Calculations on Na3Sc2V3O12 [Ia-3d] with hybrid DFT (HSE06) yield a calculated lowest direct bandgap of 4.80 eV. When TeO2 (P41212) is measured, the optical gap is 3.5 eV. When TeO2 (alpha-TeO2 (paratellurite), P41212) is measured, the smallest direct gap is 3.79 eV (powder, diffuse reflectance spectroscopy). When TeO2 (α (paratellurite), P41212) is measured, the density is 6 g/cm³ (single crystal). With HSE06+D3, we obtain for monoclinic tellurium(IV) oxide (TeO2) [C2/c] a calculated lowest direct bandgap of 4.86 eV, a calculated E_gap with SO coupling of 3.79 eV, a volumetric mass density of 5.86 g/cm³ and a signed distance to the hull of all other phases (positive above) of 12 meV/atom. Calculations on triclinic K2Na9LiAl2As6 [P1] with hybrid DFT (HSE06) yield a calculated lowest direct bandgap of 1.44 eV. In experiments on BN (hexagonal (layered), P63/mmc), the smallest direct gap is 6.42 eV (film, 300 K, photocurrent excitation spectroscopy). With hybrid DFT (HSE06), we obtain for h-BN [P63/mmc] a calculated lowest direct bandgap of 6.02 eV.